Simulation summary

r²SCAN+D3(BJ) predicts that 2H-tin disulfide (P-3m1) (+1.6% biaxial strain in the (10-10) plane) (remark: without LO-TO splitting) has a top optical phonon of 342 cm⁻¹. Experiment gives unstrained SnS2 (P-3m1) a highest zone-centre phonon of 339 cm⁻¹ (single crystal, room-temperature far-infrared reflectivity).

r2SCAN predicts that 4H-zinc sulphide (remark: without LO-TO splitting) has a top optical phonon of 340 cm⁻¹. Experimentally, ZnS (F-43m) has a highest zone-centre phonon of 277 cm⁻¹ (Raman scattering at room temperature).

PET-OMat-S (machine-learned potential) gives B2 VRu (remark: without LO-TO splitting) a top optical phonon of 95 cm⁻¹.

PBEsol predicts that rhombohedral ScPt2Ga4 (R-3m) (remark: without LO-TO splitting) has a top optical phonon of 267 cm⁻¹.

PBEsol predicts that Sn2Ge2SSe3 (R3m) (remark: doubtful: it relaxed to a cell whose proportions differ from the given one's by over 8%; without LO-TO splitting) has a top optical phonon of 217 cm⁻¹.

r2SCAN gives MgPbSn2Te4 (P2/m) (+3% biaxial strain in the (001) plane) (remark: without LO-TO splitting) a top optical phonon of 153 cm⁻¹.

PBEsol gives HfCdZn4 (P4/mmm) (remark: without LO-TO splitting) a top optical phonon of 178 cm⁻¹.

r2SCAN gives orthorhombic CsRb3Co2O4 (Amm2) (remark: without LO-TO splitting) a top optical phonon of 823 cm⁻¹.

r2SCAN gives Ga5AlP3As3 (P3m1) (remark: without LO-TO splitting) a top optical phonon of 449 cm⁻¹.

SOGGA gives hexagonal CsKPdGe2 (P-6m2) (+2% biaxial strain in the (10-10) plane, other dimensions held) (remark: without LO-TO splitting) a top optical phonon of 363 cm⁻¹.

PBEsol gives barium monoferrite (BaFe2S4) (I4/m) (remark: without LO-TO splitting) a top optical phonon of 437 cm⁻¹.

LDA gives tetragonal LaTeF (P4/nmm) (remark: without LO-TO splitting) a top optical phonon of 276 cm⁻¹.

PBEsol predicts that tetragonal ScRhNi2 (P4/mmm) (remark: without LO-TO splitting) has a top optical phonon of 275 cm⁻¹.

HSE06 gives tetragonal NbWMo2Si8 (P4/mmm) (remark: without LO-TO splitting) a top optical phonon of 446 cm⁻¹.

PET-OMat-S (machine-learned potential) gives GaInSSe (R3m) (remark: without LO-TO splitting) a top optical phonon of 269 cm⁻¹.

PBEsol gives CsRbHOI (Cm) (remark: without LO-TO splitting) a top optical phonon of 3640 cm⁻¹.

SevenNet-0 (machine-learned potential) gives orthorhombic Ti2NbRhAl4 (Pmmm) (remark: without LO-TO splitting) a top optical phonon of 295 cm⁻¹.

rev-vdW-DF2 predicts that SiC (P-6m2) (+0.5% uniaxial strain along [11-20]) (remark: without LO-TO splitting) has a top optical phonon of 993 cm⁻¹. Experiment gives unstrained SiC (3C (zinc blende), F-43m) a highest zone-centre phonon of 797.5 cm⁻¹ (292 K, FTIR reflectance).

CAM-B3LYP gives trigonal GePb2Te3 (P-3m1) (remark: without LO-TO splitting) a top optical phonon of 142 cm⁻¹.

rVV10 gives hexagonal argon (P6_3/mmc) (at 3 GPa) (remark: without LO-TO splitting) a top optical phonon of 156 cm⁻¹.

r2SCAN gives monoclinic Ta5Ru (C2/m) (-3% uniaxial strain along [010]) (remark: without LO-TO splitting) a top optical phonon of 204 cm⁻¹.

r2SCAN predicts that tetragonal ordered MgS0.5Te0.5 (I-42d) (remark: without LO-TO splitting) has a top optical phonon of 330 cm⁻¹.

HSE06 predicts that tetragonal CaCuO2 (P4/mmm) (-2% uniaxial strain along [100]) (remark: without LO-TO splitting) has a top optical phonon of 663 cm⁻¹. In the lab, CaCuO2 (infinite-layer, P4/mmm) shows a highest zone-centre phonon of 573 cm⁻¹ (film, 300 K, infrared reflectivity).

PET-OMat-S+D3(BJ) (machine-learned potential) predicts that 2H-tungsten diselenide (remark: without LO-TO splitting) has a top optical phonon of 305 cm⁻¹. Experimentally, it has a highest zone-centre phonon of 310 cm⁻¹ (resonant Raman scattering).